DFT results

formula; space group; system; theory; volume [Å³ per atom]; expt.
Dy2Mn6P5; I4/mmm; -; DFT-PBE; 14; -
SiC; P-6m2; -; DFT-PBEsol; 9; SiC (R3m): volume = 10.35 Å³/atom (diffraction)
body-centered cubic Ta; -; -; RPBE; 19; volume = 18.01 Å³/atom (diffraction)
Rh3Se8; R-3; -; DFT-PBEsol; 19; volume = 19.54 Å³/atom (diffraction)
Si6C5Ge; Cm; -0.8% uniaxial deformation along [001]; CHGNet 0.3.0 (machine-learned potential); 12; -
CoVO4; Cmmm; -1% biaxial strain parallel to (100); DFT-PBE; 9; -
W3MoSi8; C2/m; -; DFT-PBEsol; 13; -
CaPbHf2O6; P4mm; -; DFT-PBEsol; 14; -
C5SiN8; R-3m; -; DFT-PBEsol; 7; -
Sn2TiTaO6; Pmm2; +2% biaxial strain parallel to (001); DFT-r2SCAN; 13; -
CaZn2P2; P-3m1; -3% biaxial strain in the (10-10) plane; DFT-PBEsol; 18; unstrained CaZn2P2 (P-3m1): volume = 19.31 Å³/atom (diffraction)
Ga5N2As3; Imm2; -; DFT (LDA); 17; -
CaZn5O6; P3m1; -; DFT-PBEsol; 13; -
Nb2Mo2Se5S; Pm; -; DFT-PBE; 20; -
Ga2AlN3; P3m1; -1.5% uniaxial deformation along [11-20]; r2SCAN+D3(BJ); 11; -
W3MoSe4Te4; Pmm2; -3% uniaxial deformation along [001]; PET-OMat-S+D3(BJ) (machine-learned potential); 22; -
YAl2; Fd-3m; -; PET-MAD-S 1.6 (machine-learned potential); 20; -
α-As2Te3; C2/m; -; DFT (LDA); 28; volume = 28.47 Å³/atom (diffraction)
Ti4CN; I-4m2; +1% biaxial strain parallel to (001); PET-MAD-S 1.6 (machine-learned potential); 13; -
GaBPSb; R3m; -; DFT-PBE; 19; -
rock salt GeSe; Fm-3m; -; DFT-r2SCAN; 22; GeSe (Pnma): volume = 22.57 Å³/atom (diffraction)
marcasite-type NiSb2; -; +1.6% biaxial strain parallel to (010); PET-MAD-S 1.6 (machine-learned potential); 22; unstrained NiSb2 (Pnnm): volume = 20.95 Å³/atom (diffraction)
Al3InN4; Cm; +0.75% uniaxial strain along [010]; DFT-PBEsol; 12; -
CuSiP2; I-42d; +1.2% biaxial strain parallel to (001); DFT-PBE; 18; -